Calculated properties

## RhNiCuZn (110) surface (F-43m, no. 216), d_slab = 4.1 Å
DFT (LDA) results
density of states within about 0.2 eV of the Fermi energy: 1.510 states/eV per atom
spin polarization P close to the Fermi level: -40.73 %
maximum site-projected spin moment: 0.408 Bohr magnetons

## MnPb2 (I4/mcm, no. 140)
TASK results
remark: not the ground state
net magnetic moment μ: 1.3 μB/atom

## Cs2NbCl4I2 (I4/mmm), (100) surface, 15.4 Å film
DFT (r2SCAN) results
density of states within about 0.2 eV of the Fermi energy: 1.132 states/eV per atom

## potassium hexabromoiridate (Fm-3m, no. 225)
DFT (PBEsol) results
remark: without LO-TO splitting
ω_max(Γ): 234 cm-1
experiment: highest zone-centre phonon = 233 cm⁻¹ (295 K, infrared spectroscopy)

## SnZrNb2S8 (P3m1, no. 156), neutral sulfur vacancy (VS) (site 3 of 8), vs. pure elements, 48 atoms/cell
rVV10 results
energy of formation: 3.7 eV

## Ga5Al3N6As2 (P3m1, no. 156), neutral antisite arsenic on the gallium sublattice (AsGa) (site 5 of 5), vs. pure elements, 48 atoms/cell
SCAN+rVV10 results
remark: doubtful: it includes the strain energy of another functional's geometry
energy of formation: 2.8 eV

## Cd4HgS4Se (Imm2, no. 44)
hybrid DFT (HSE06) results
calculated smallest direct gap: 1.389 eV

## Ba2HgAsBi (100) surface (Cmc21, no. 36), d_slab = 4.8 Å
HSE12 results
CBM depth below vacuum: 1.6 eV